anatase TiO2 (space group I41/amd), -1% uniaxial strain along [100] | r2SCAN | energy at which optical absorption first reaches 10 per micrometre: 3.393 eV | optical constant n at 589 nm: 2.631 | extinction coefficient k at 589 nm: 0.000 | optical constant n at 193 nm: 1.899 [measured: unstrained TiO2 (anatase, I41/amd): refractive index = 2.55 (in air)]
AlCoNbLi (space group F-43m), uniaxial strain ε = -0.8% along [110] | PBEsol | energy at which optical absorption first reaches 10 per micrometre: 1.232 eV | reflectance at 589 nm: 67.67 % | optical constant n at 589 nm: 5.291 | extinction coefficient k at 589 nm: 5.087 | optical constant n at 193 nm: 1.639 | extinction coefficient k at 193 nm: 2.528
BaNiS2O8 (space group R-3) | HSE06 | energy at which optical absorption first reaches 10 per micrometre: 6.915 eV | reflectance at 589 nm: 6.003 % | optical constant n at 589 nm: 1.649 | extinction coefficient k at 589 nm: 0.000 | optical constant n at 193 nm: 1.793 | extinction coefficient k at 193 nm: 0.003
SiSe2 (space group Ibam), at 2 GPa | DSH | energy at which optical absorption first reaches 10 per micrometre: 4.304 eV | reflectance at 589 nm: 17.39 % | optical constant n at 589 nm: 2.430 | extinction coefficient k at 589 nm: 0.000 | optical constant n at 193 nm: 2.953 | extinction coefficient k at 193 nm: 1.661
Ga6InP4Sb3 (space group Cm), uniaxial strain ε = +0.5% along [010] | PBEsol | energy at which optical absorption first reaches 10 per micrometre: 1.647 eV | reflectance at 589 nm: 43.99 % | optical constant n at 589 nm: 4.531 | extinction coefficient k at 589 nm: 1.328 | optical constant n at 193 nm: 0.882 | extinction coefficient k at 193 nm: 2.474
LiAgBa2Te2F2 (space group P-4m2), +6.75% shear, axes [001] and [100] | GW (G₀W₀@HSE06) | energy at which optical absorption first reaches 10 per micrometre: 4.111 eV | reflectance at 589 nm: 15.38 % | optical constant n at 589 nm: 2.291 | extinction coefficient k at 589 nm: 0.000 | optical constant n at 193 nm: 2.050 | extinction coefficient k at 193 nm: 2.055
Zn6SnS7 (space group R3m) | r2SCAN | energy at which optical absorption first reaches 10 per micrometre: 3.195 eV | reflectance at 589 nm: 22.07 % | optical constant n at 589 nm: 2.766 | extinction coefficient k at 589 nm: 0.126 | optical constant n at 193 nm: 2.840 | extinction coefficient k at 193 nm: 1.974
HgCd3Se2Te2 (space group Amm2) | sX-LDA | energy at which optical absorption first reaches 10 per micrometre: 2.151 eV | reflectance at 589 nm: 26.27 % | optical constant n at 589 nm: 3.032 | extinction coefficient k at 589 nm: 0.439 | optical constant n at 193 nm: 1.906 | extinction coefficient k at 193 nm: 1.653
α-Ga2O3 (space group R-3c) | PBEsol | energy at which optical absorption first reaches 10 per micrometre: 4.168 eV | reflectance at 589 nm: 13.49 % | optical constant n at 589 nm: 2.161 | extinction coefficient k at 589 nm: 0.000 | optical constant n at 193 nm: 2.648 | extinction coefficient k at 193 nm: 0.473 [measured: Ga2O3 (R-3c): refractive index = 2.01 (film, 269 nm, at 633 nm, spectroscopic ellipsometry)]
Al2MgSiO6 (space group P-3m1) | HSE06+D3(BJ) | energy at which optical absorption first reaches 10 per micrometre: 7.635 eV | reflectance at 589 nm: 6.294 % | optical constant n at 589 nm: 1.670 | extinction coefficient k at 589 nm: 0.000 | optical constant n at 193 nm: 1.839 | extinction coefficient k at 193 nm: 0.070
La3Cu3Sb4 (space group I-43d), +1.5% biaxial strain in the (110) plane | r2SCAN | energy at which optical absorption first reaches 10 per micrometre: 1.276 eV | reflectance at 589 nm: 50.16 % | optical constant n at 589 nm: 4.339 | extinction coefficient k at 589 nm: 2.513 | optical constant n at 193 nm: 1.227 | extinction coefficient k at 193 nm: 2.109
LiNaFr2Se2 (space group P-4m2), under uniaxial strain of +3% in the [100] direction, other dimensions fixed | HSE06 | energy at which optical absorption first reaches 10 per micrometre: 3.814 eV | reflectance at 589 nm: 13.04 % | optical constant n at 589 nm: 2.130 | extinction coefficient k at 589 nm: 0.000 | optical constant n at 193 nm: 1.623 | extinction coefficient k at 193 nm: 1.415
Y2Ga4ScAlN8 (space group Amm2), -2% uniaxial strain along [001] | HSE06 | energy at which optical absorption first reaches 10 per micrometre: 4.236 eV | reflectance at 589 nm: 16.71 % | optical constant n at 589 nm: 2.383 | extinction coefficient k at 589 nm: 0.000 | optical constant n at 193 nm: 2.755 | extinction coefficient k at 193 nm: 1.552
SnSr3F2 (space group Cmcm), at 1 GPa | r2SCAN | energy at which optical absorption first reaches 10 per micrometre: 1.623 eV | reflectance at 589 nm: 43.57 % | optical constant n at 589 nm: 2.995 | extinction coefficient k at 589 nm: 2.295 | optical constant n at 193 nm: 0.928 | extinction coefficient k at 193 nm: 1.009
Pd3Ti3GeSi2 (space group Imm2) | HSE06 | energy at which optical absorption first reaches 10 per micrometre: 1.918 eV | reflectance at 589 nm: 58.48 % | optical constant n at 589 nm: 6.935 | extinction coefficient k at 589 nm: 1.963 | optical constant n at 193 nm: 2.042 | extinction coefficient k at 193 nm: 2.487
GaBr2 (space group C2/m) | evGW0@PBEsol | energy at which optical absorption first reaches 10 per micrometre: 4.825 eV | reflectance at 589 nm: 10.41 % | optical constant n at 589 nm: 1.952 | extinction coefficient k at 589 nm: 0.000 | optical constant n at 193 nm: 2.205 | extinction coefficient k at 193 nm: 0.518
HgCdAu4Br8 (space group Amm2), fixed Ag4CdHgBr8 cell | HSE06 | energy at which optical absorption first reaches 10 per micrometre: 4.055 eV | reflectance at 589 nm: 13.88 % | optical constant n at 589 nm: 2.188 | extinction coefficient k at 589 nm: 0.002 | optical constant n at 193 nm: 1.983 | extinction coefficient k at 193 nm: 1.357
POCl3 (space group Pmn21), at 4.5 GPa | evGW@r2SCAN | energy at which optical absorption first reaches 10 per micrometre: 9.014 eV | reflectance at 589 nm: 6.046 % | optical constant n at 589 nm: 1.652 | extinction coefficient k at 589 nm: 0.000 | optical constant n at 193 nm: 1.783 | extinction coefficient k at 193 nm: 0.000
Ca2CdZnSe4 (space group Amm2) | HSE06 | energy at which optical absorption first reaches 10 per micrometre: 3.670 eV | reflectance at 589 nm: 16.15 % | optical constant n at 589 nm: 2.344 | extinction coefficient k at 589 nm: 0.000 | optical constant n at 193 nm: 1.782 | extinction coefficient k at 193 nm: 1.573
Al2GaIn3Sb5P (space group Cm) | LAK | energy at which optical absorption first reaches 10 per micrometre: 1.704 eV | reflectance at 589 nm: 40.56 % | optical constant n at 589 nm: 4.188 | extinction coefficient k at 589 nm: 1.125 | optical constant n at 193 nm: 0.871 | extinction coefficient k at 193 nm: 2.192
B3N2P (space group Fmm2), at 3 GPa | r2SCAN+D3(BJ) | energy at which optical absorption first reaches 10 per micrometre: 2.477 eV | reflectance at 589 nm: 27.37 % | optical constant n at 589 nm: 3.194 | extinction coefficient k at 589 nm: 0.014 | optical constant n at 193 nm: 1.688 | extinction coefficient k at 193 nm: 0.937
ZnPb2Ge2O7 (space group P-421m), at 3 GPa | PBEsol | energy at which optical absorption first reaches 10 per micrometre: 3.616 eV | reflectance at 589 nm: 15.56 % | optical constant n at 589 nm: 2.303 | extinction coefficient k at 589 nm: 0.001 | optical constant n at 193 nm: 1.969 | extinction coefficient k at 193 nm: 1.125
Mg4SSe2Te (space group Aem2) | PBEsol | energy at which optical absorption first reaches 10 per micrometre: 3.710 eV | reflectance at 589 nm: 18.41 % | optical constant n at 589 nm: 2.503 | extinction coefficient k at 589 nm: 0.026 | optical constant n at 193 nm: 2.040 | extinction coefficient k at 193 nm: 1.863
TiPbO3 (space group R-3c) | LAK | energy at which optical absorption first reaches 10 per micrometre: 3.205 eV | reflectance at 589 nm: 23.09 % | optical constant n at 589 nm: 2.850 | extinction coefficient k at 589 nm: 0.000 | optical constant n at 193 nm: 2.241 | extinction coefficient k at 193 nm: 1.729 [measured: TiPbO3 (tetragonal, P4mm): refractive index = 2.75 (at 589 nm)]